Crystal & Symmetry & Case & Method & Remark & Result & measured \\
\hline
CoNi3Si4 & #146 & point defect C_Si (next to 1 Co, 6 Ni and 6 Si), substitution level 1/16 & r2SCAN & - & density of states within about 0.4 eV of the Fermi energy 0.307 states/eV per atom & - \\
TiMoC(100) surface & #119 & 8.5 Å thick & PBEsol & - & calculated band gap Eg 0.00 eV & - \\
NbSnS4 & #12 & nanosheet, 1L nanosheet & PBE+D3(BJ) & - & E_vac − EF 5.66 eV & - \\
Bi2Te2Se & #166 & nanosheet, 3-layer & PBE+D3 & - & calculated band gap Eg 0.39 eV & bulk Bi2Te2Se (R-3m): band gap 0.3 eV \\
CsRbI2(11-20) surface & #166 & 13.5 Å thick & HSE06@PBE & - & calculated band gap Eg 4.26 eV & - \\
AgAuHg2Te2I2 & #26 & - & PET-OMAD-S (machine-learned potential) & - & formation energy per atom -0.17 eV/atom & - \\
CoNiCu(11-20) surface & #156 & 4.9 Å thick & r2SCAN & doubtful: it includes the strain energy of another functional's geometry & E_surf 2.25 J m⁻² & - \\
SnGe2SeTe2(11-20) surface & #156 & 4.2 Å thick & PBE & - & electron affinity 3.94 eV & - \\
Bi2Sb2SeTe5 & #6 & nanosheet, 3-layer & PET-OMat-S+D3(BJ) (machine-learned potential) & - & cleavage energy 0.40 J m⁻² & - \\
Mg6As2BiSb & #42 & point defect V_Mg^{×} (10-fold site), periodic cell with 30 atoms & HSE06@PBE & - & calculated width of the largest electronic gap close to EF 0.625 eV; calculated E_gap (HOMO-LUMO) 0.625 eV & - \\
WFeCo2P2 & #31 & - & PBEsol & - & formation energy per atom -0.55 eV/atom & - \\
MgCd2ZnTe4 & Cm & (010) surface, 4.6 Å film & PBE & - & ionisation energy 5.54 eV & - \\
BaCd2Sb2 & #164 & - & PBEsol & - & length of lattice vector a 4.760 angstrom; c-axis lattice parameter 7.976 angstrom; density 6.425 g/cm^3; mean nearest-neighbour (NN) spacing 2.988 angstrom; smallest interatomic separation 2.870 angstrom & a = 4.77, c = 8.08 Å (single crystal, single-crystal X-ray diffraction) \\
ScGaMgO4 & R3m & (11-20) surface, 8.3 Å film & PBE & - & E_surf 1.14 J m⁻² & - \\
FeCoPd2(110) surface & #47 & 4.4 Å thick & r2SCAN & - & magnetic moment 1.53 μ_B/atom & - \\
CdZnSe2(010) surface & #8 & 6.2 Å thick & LDA & - & electron affinity 3.91 eV & - \\
Ir3TeSe5 & Cm & - & r2SCAN & - & formation energy per atom -0.39 eV/atom & - \\
α-WSi2(001) surface & - & 15.6 Å thick & PBE & - & density of states within about 0.2 eV of the Fermi energy 0.353 states/eV per atom & - \\
PtCu3(010) surface & #12 & 8.1 Å thick & r2SCAN+rVV10 & - & density of states within about 0.2 eV of the Fermi energy 0.298 states/eV per atom & - \\
MnFe2Ni3 & Pmmm & - & PBEsol & - & formation energy per atom -0.01 eV/atom & - \\
L10 NiPt & - & - & LDA & - & magnetic moment 0.53 μ_B/atom & NiPt (disordered, Fm-3m): saturation moment per atom 0.25 μB (disordered, vibrating sample magnetometer) \\
ScNbGa2 & P4/mmm & (110) surface, 10.2 Å film & MACE-MPA-0 (machine-learned potential) & - & E_surf 1.29 J m⁻² & - \\
C40 NbSi2(0001) surface & #181 & 4.4 Å thick & r2SCAN & - & E_vac − EF 4.32 eV & NbSi2 (P6222): work function 4.34 eV \\
AgAlTe2 & #6 & - & PBEsol & - & density of states within about 0.4 eV of the Fermi energy 0.466 states/eV per atom & - \\